Simulation summary

With rSCAN, we obtain for chalcopyrite BCuS2 a calculated band gap of 2.00 eV. Experimentally, it has a band gap of 3.61 eV (powder, UV-Vis diffuse reflectance).

With PBE, we obtain for Ba3CaMn4O12 (space group P-3m1, no. 164) (remark: not the ground state) a ρ of 5.593 g cm⁻³, an average distance from each atom to its closest neighbor of 2.108 Å, a lattice parameter a of 5.633 Å, a lattice parameter c of 9.332 Å and a mean distance d_avg of the 12 nearest atoms from the Ca site of 2.875 Å.

With LDA, we obtain for AlInO6Sc2 (space group R3, no. 146) (R3 configuration, 23% heteroatomic pairs) a calculated band gap of 3.76 eV.

Calculations on CdO6Pb2W (space group Imm2, no. 44) with LAK (remark: doubtful) yield a hole conductivity effective mass (directional harmonic mean) of 1.727 m_0.

Calculations on InGaAlP3 (space group Imm2) (on the lattice of InGaAlAs3) with r2SCAN+D3(BJ) yield a calculated band gap of 1.32 eV.

Calculations on zinc-blende CGe (space group F-43m, no. 216) with MACE-MPA-0 (machine-learned potential) yield a Vickers hardness H_V from an empirical formula of 17.34 GPa, a polycrystalline longitudinal elastic wave velocity v_l of 7.665 km/s, a polycrystalline transverse sound velocity of 4.494 km/s and a Debye temperature from elastic constants of 641.5 K.

With PET-MAD-S 1.6 (machine-learned potential), we obtain for CdF4Sr (space group P4/mmm, no. 123) a frequency of the lowest Γ-point optical mode (negative values denote imaginary frequencies) of 113.9 1/cm.

With PBEsol, we obtain for NaMgAs (space group P4/nmm) a calculated band gap of 1.01 eV.

With r²SCAN, we obtain for GaN4Sc3 (space group P4/mmm, no. 123) an elastic tensor component C33 of 385.7 GPa, an elastic tensor component C44 of 171.4 GPa, a ν (Hill average) of 0.206, a polycrystalline longitudinal elastic wave velocity v_l of 9.222 km/s, a polycrystalline transverse sound velocity of 5.609 km/s and a Debye temperature from elastic constants of 830.4 K.

With r²SCAN, we obtain for IrSi2 (space group Fm-3m, no. 225) (-1.2% uniaxial strain parallel to [001]) a ρ of 9.009 g cm⁻³, an average distance from each atom to its closest neighbor of 2.459 Å, a d_min(Si–first shell) of 2.459 Å, a distance from silicon to the furthest atom in its first coordination sphere of 2.459 Å and a ⟨ε_⊥⟩ of 0.585 %.

Calculations on ReS4Zn (space group P2/m, no. 10) (at 9 GPa) with PBE yield a DOS near E_F (about ±0.2 eV) of 0.450 states/eV per atom.

With PET-OMat-S (machine-learned potential), we obtain for Ta5TiC2N4 (space group Cm) a cell volume per atom of 11.6 Å^3/atom.

Calculations on Al4As3Sb (space group P-43m, no. 215) ((001) in-plane biaxial strain of +0.75%) with PBEsol yield a ρ of 3.834 g cm⁻³, an average distance from each atom to its closest neighbor of 2.505 Å, a d_min(As–first shell) of 2.490 Å, a distance from arsenic to the furthest atom in its first coordination sphere of 2.491 Å and a strain perpendicular to the (001) plane of -0.778 %.

With PBEsol, we obtain for NbO10P2Ta (space group Pm, no. 6) a formation energy from the elements of -2.23 eV per atom.

Calculations on LiZnN (space group F-43m) (+1.6% biaxial strain in the (110) plane) with HSE06@PBE yield a calculated band gap of 1.73 eV. Measurements on unstrained LiZnN (F-43m) find a band gap of 1.91 eV (at an unstated temperature).

With PBEsol, we obtain for Al6CoNiRu (space group P-3m1, no. 164) (P-3m1 configuration, 0% heteroatomic pairs) a ρ of 4.577 g cm⁻³, an average distance from each atom to its closest neighbor of 2.439 Å, a lattice parameter a of 4.020 Å and a lattice parameter c of 19.73 Å.

Calculations on C3Hf2NTi2 (space group R3m, no. 160) (-0.8% uniaxial strain parallel to [1-100]) with PBE yield a DOS near E_F (about ±0.2 eV) of 0.185 states/eV per atom, an E(ε) − E(0) of 1.023 meV atom⁻¹ and an axial stress under uniaxial loading (tensile positive) of -3.586 GPa.

Calculations on CoNiSi4 (space group P4/mmm) with PET-OMat-S (machine-learned potential) (remark: without LO-TO splitting) yield a highest-frequency Γ mode without LO–TO splitting of 382 1/cm.

Calculations on bct Sn (space group I4/mmm, no. 139) with r²SCAN yield an elastic tensor component C44 of 19.56 GPa.

With PET-OMat-S (machine-learned potential), we obtain for Al2Cu5Rh (space group R-3m, no. 166) an isotropic shear modulus μ (Hill approximation) of 31.88 GPa, a VRH Young's modulus of 89.24 GPa, an elastic tensor component C11 of 245.1 GPa, an elastic tensor component C12 of 117.8 GPa, an elastic tensor component C13 of 83.49 GPa and an elastic tensor component C33 of 275.1 GPa.

With MACE-MPA-0 (machine-learned potential), we obtain for Hg2Se2SnTe (space group I4/mmm, no. 139) an elastic tensor component C44 of 15.21 GPa.

With r²SCAN, we obtain for Ru (space group Fm-3m) a DOS near E_F (about ±0.2 eV) of 1.050 states/eV per atom and an average electron speed at the Fermi level of 7.052 10⁵ m/s.

With LDA, we obtain for rock-salt OZn (space group Fm-3m, no. 225) an isotropic shear modulus μ (Hill approximation) of 75.34 GPa, a VRH Young's modulus of 201.6 GPa, an elastic tensor component C12 of 168.0 GPa, an elastic tensor component C44 of 88.42 GPa and a polycrystalline transverse sound velocity of 3.243 km/s. In the lab, OZn (P63mc) shows a Young's modulus of 123 GPa (298 K, isotropic average from single-crystal elastic constants). In the lab, OZn (zincite, P63mc) shows a shear modulus of 44.2 GPa (polycrystal, 298 K, 99% dense, ultrasonic interferometry) and a transverse speed of sound of 2.95 km/s.

Calculations on AlLuPdZn (space group F-43m, no. 216) with PBE yield a bulk modulus K of 100 GPa.

Calculations on LiHgC12 (space group P6/mmm) with PBE (remark: doubtful: it relaxed to a cell whose proportions differ from the given one's by over 8%) yield a cell volume per atom of 13.3 Å^3/atom.

With rigid-ion Morse (force field), we obtain for BaSrZr2O6 (space group Pmm2) (-1.5% biaxial strain in the (001) plane) (remark: doubtful) an E(ε) − E(0) of 9.425 meV atom⁻¹ and a mean in-plane stress σ_∥ (positive = tensile) of -7.195 GPa.

With PBEsol, we obtain for Mg2Co3O5 (space group I-4m2) a magnetic moment per atom of 0.70 μ_B/atom.

With HSE06@PBE, we obtain for an isolated sheet of Ga3SSeTe a calculated band gap of 2.51 eV.

With r²SCAN, we obtain for HNaO4Se (space group P21/c, no. 14) a ρ of 3.096 g cm⁻³, an average distance from each atom to its closest neighbor of 1.555 Å, a lattice parameter a of 5.257 Å, a cell length b of 7.899 Å, a lattice parameter c of 9.277 Å and a conventional unit-cell parameter β of 111.6 degrees. Measurements on it find a = 5.295, b = 7.873 Å (diffraction structure determination, on the paper's own axes).

Calculations on O4Sn3Zn (space group P4mm, no. 99) with PBE+D3(BJ) yield a hole conductivity effective mass (directional harmonic mean) of 0.941 m_0.

Calculations on rhombohedral S2W (-1% uniaxial strain parallel to [0001]) with PBE+D3(BJ) yield an effective mass of electrons of 0.53 m_0.

With MACE-MPA-0 (machine-learned potential), we obtain for ZrHfO4 (space group P2/c) a formation energy from the elements of -3.62 eV per atom.